Computed values

Task: estimate the DFT-PBEsol result for GaAl3N4 (Pm).
Answer: shortest distance from N to its first shell of neighbours 1.879 Å and longest distance from N to its first shell of neighbours 1.956 Å

Task: estimate the DFT-r2SCAN result for Mn2 Re1 Sn1 (Fm3̄m) (remark: doubtful).
Answer: density of states within about 0.2 eV of the Fermi level 0.674 states/eV per atom and mean Fermi velocity 2.838 10⁵ m/s

Q: What does PBE+D3(BJ) give for Re1 S1 Te1 (P6₃mc)?
A: The density is 9.728 g/cm³, the mean distance to the nearest neighbour is 2.496 Å, the lattice constant a is 3.228 Å, the lattice constant c is 13.08 Å and the mean distance from the Re site to its 6 nearest neighbours is 2.567 Å.

Q: What does DFT-PBEsol give for Ge1 O7 Si1 Y2 (Cm) ((001) plane strained biaxially by +1%)?
A: The energy relative to the unstrained cell is 1.442 meV/atom and the mean in-plane stress, positive in tension is 1.829 GPa.

Task: estimate the WC result for Ba3ZrTi2O9 (P4/mmm) (-3.6% biaxial strain in the (001) plane).
Answer: theoretical band gap 1.83 eV

Task: estimate the DFT-PBEsol result for Ge8 Mo2 Nb1 W1 (Pmmm) (+2% axial strain in the [100] direction).
Answer: lattice constant a 3.377 Å, lattice constant b 6.582 Å, lattice constant c 8.237 Å, density 9.520 g/cm³, mean distance to the nearest neighbour 2.689 Å and shortest distance from Mo to its first shell of neighbours 2.700 Å

Task: estimate the vdW-DF-cx result for AlCu (P4/mmm) (+0.75% biaxial strain in the (001) plane) (remark: without LO-TO splitting).
Answer: highest zone-center phonon frequency 279 cm-1

Task: estimate the PET-MAD-S 1.6 (machine-learned potential) result for Al1 Ga1 P2 (P3m1).
Answer: lowest optical phonon at the zone centre (negative if imaginary) 96.75 cm⁻¹

Q: What does DFT-PBEsol give for a sheet of WMoO6 (-2% uniaxial strain in its plane, at right angles to a shortest lattice vector)?
A: The mean electron effective mass is 0.36 m_e.

Q: What does DFT (LDA) give for Mo1 Nb1 O8 V2 (Cmmm)?
A: The density of states within about 0.4 eV of the Fermi level is 0.632 states/eV per atom, the spin polarisation near the Fermi level is 28.97 % and the largest spin moment on one atom is 1.057 μB.

Task: estimate the DFT-PBEsol result for Au1 Co1 Li2 Mg4 (R3̄m) (-1.2% axial strain in the [0001] direction).
Answer: theoretical band gap 0.00 eV

Q: What does Vashishta (force field) give for quartz (silica) (P3₁21) (under an applied pressure of 20 GPa) (remark: without LO-TO splitting)?
A: The highest zone-center phonon frequency is 816 cm-1.
In experiments on SiO2 (P3221) at ambient pressure, the highest zone-centre phonon is 1157 cm⁻¹ (1.5 K, infrared reflectivity fit).

Task: estimate the DFT-r2SCAN result for Hg1 S2 Zn1 (Cm).
Answer: volume 22.6 Å³/atom

Task: estimate the DFT-PBEsol result for Al1 Ga1 In1 O6 Y1 (R3) ((0001) plane strained biaxially by -0.5%).
Answer: volume 10.6 Å³/atom

Q: What does EAM (force field) give for C16 Zr₂Ni (I4/mcm) (-3% axial strain in the [100] direction)?
A: The volume is 17.7 Å³/atom.
Measurements on unstrained Zr2Ni (I4/mcm) find a volume of 18.47 Å³/atom (diffraction).

Q: What does DFT-PBE give for C1 Cd2 P2 Sc2 (P6̄m2)?
A: The volume is 19.5 Å³/atom.

Q: What does DFT-HSE06 give for Ge1 O8 Sn1 Ti2 (Pmmm) (+0.8% axial strain in the [001] direction)?
A: The theoretical band gap is 3.05 eV.

Task: estimate the DFT-PBEsol result for PtNiCu2 (C2/m).
Answer: volume 12.1 Å³/atom

Q: What does DFT-PBE give for AlB2-type yttrium diboride (P6/mmm) (remark: without LO-TO splitting)?
A: The highest zone-center phonon frequency is 603 cm-1.

Task: estimate the DFT-PBEsol result for CuGaS₂ (copper gallium sulfide) (P3m1) (remark: doubtful).
Answer: mean distance to the nearest neighbour 2.229 Å and shortest distance from S to its first shell of neighbours 2.201 Å

Task: estimate the DFT-PBE result for Ge3 Sn1 Te4 (R3̄m) ((101̄0) plane strained biaxially by +1.6%).
Answer: energy relative to the unstrained cell 4.240 meV/atom and mean in-plane stress, positive in tension 1.429 GPa

Task: estimate the WC result for H1 P1 Zn2 (P6̄m2).
Answer: density of states within about 0.2 eV of the Fermi level 0.077 states/eV per atom

Task: estimate the DFT-PBE result for LaNdBi2 (R-3m) (+1.5% biaxial strain in the (0001) plane).
Answer: net magnetic moment 0.80 μB/atom

Q: What does DFT (LDA) give for C1 Mo1 N1 Nb1 (C2) ((001) plane strained biaxially by -1%)?
A: The density of states within about 0.2 eV of the Fermi level is 0.172 states/eV per atom.

Task: estimate the DFT-PBE result for B2 N1 P1 (P3m1).
Answer: mean electron effective mass 0.42 m_e

Task: estimate the RPBE result for alpha-nickel(II) sulfide (initially P63mc) (remark: doubtful: it includes the strain energy of another functional's geometry).
Answer: energy relative to the P-3m1 structure -0.02 meV/atom

Task: estimate the HSE06@PBE result for Zn₂SnO₄ (zinc orthostannate) (Pbam) ((001) plane strained biaxially by -0.5%).
Answer: theoretical band gap 3.05 eV

Task: estimate the PBEsol+D3(BJ) result for Janus SnSSe ((0001) plane strained biaxially by +1.2%).
Answer: volume 22.7 Å³/atom

Task: estimate the rigid-ion Morse (force field) result for Ge1 O8 Si2 Ti1 (P1̄) (under an applied pressure of 16 GPa).
Answer: volume 8.7 Å³/atom

Q: What does DFT (LDA) give for Nb1 S1 Se1 (P6̄m2) (-1.5% axial strain in the [0001] direction)?
A: The volume is 18.9 Å³/atom.

Task: estimate the DFT (LDA) result for MoReS2Se2 (P-6m2) (-0.5% biaxial strain in the (0001) plane).
Answer: theoretical band gap 0.00 eV

Task: estimate the PET-OMat-S (machine-learned potential) result for CdMn2GeO6 (P-3m1) (remark: doubtful: it relaxed to a cell whose proportions differ from the given one's by over 8%).
Answer: elastic constant C44 48.37 GPa